Simulation summary

Formula  Space group  Case  observed  Functional  Remark  Result
Ni$_{2}$SbAs (11-20)  P-6m2  11.3 Å film  -  DFT (PBEsol)  -  surface energy σ 1.11 J/m2
YInTeSe (11-20)  R3m  4.2 Å film  -  AM05  -  EA 3.02 eV
FeNi$_{3}$B$_{4}$ (0 1 0)  Amm2  7.1 Å film  -  DFT (PBEsol)  -  E$_{vac}$ − E$_{F}$ 5.03 eV
InGaSb$_{2}$ (11-20)  P3m1  8.9 Å film  -  DFT (PBEsol)  -  EA 3.88 eV
Sn$_{3}$Ge$_{5}$  P3m1  neutral tin vacancy (next to 3 Ge and 1 Sn), 32-atom cell  -  DFT (PBE)  -  average displacement of first-nearest-neighbor atoms away from the defect site -0.698 Å; maximum host-atom displacement Δr$_{max}$ 2.246 Å
wurtzite MgSe  P63mc  neutral Se vacancy, 36-atom cell  -  DFT (PBEsol)  -  average displacement of first-nearest-neighbor atoms away from the defect site -0.285 Å; maximum host-atom displacement Δr$_{max}$ 0.342 Å
AgTaS$_{3}$  Cmcm  molybdenum incorporated on the tantalum sublattice, 1 in 6  -  r2SCAN+rVV10  doubtful: it includes the strain energy of another functional's geometry  ΔE$_{sub}$ 2.09 eV
Ge$_{4}$Te$_{3}$S  R3m  -  -  DFT (PBE)  -  crystal density 5.488 g/cm³; average nearest-neighbour interatomic distance 2.669 Å; lattice parameter along the a axis 8.306 Å; unit-cell edge length c 10.72 Å; average distance d$_{avg}$ from Te to the 3 nearest atoms 2.904 Å; average distance d$_{avg}$ from S to the 3 nearest atoms 2.486 Å
zirconium(IV) oxide (0 1 0)  Pnma  6.0 Å film  bulk ZrO2 (monoclinic, P21/c): smallest direct gap = 5.3 eV (electron energy loss spectroscopy)  hybrid DFT (HSE06)  -  calculated minimum direct energy gap 6.290 eV
GaSc$_{3}$B$_{2}$N$_{6}$  Cm  -  -  DFT (PBE)  -  relative permittivity ε$_{r}$ (electronic contribution, averaged over directions) 7.083; n$_{avg}$ (long-wavelength limit, mean over directions) 2.661
NbMnGe  P-62m  -  -  DFT (r2SCAN)  -  density of states N(E) averaged over approximately E$_{F}$ ± 0.2 eV 0.627 states/eV per atom; spin polarisation in the vicinity of the Fermi level -12.92 %; maximum site-projected spin moment 2.940 Bohr magnetons
SrCa4La3  Im-3m  -  -  PET-OMAD-S (machine-learned potential)  -  G$_{H}$ 13.31 GPa; Hill Young's modulus E$_{H}$ 33.23 GPa; frequency of the highest optical mode at Γ in the computed cell 158.8 cm-1; E$_{mix}$ (ref. SrCa and CaLa, both Pm-3m) 33.55 meV per atom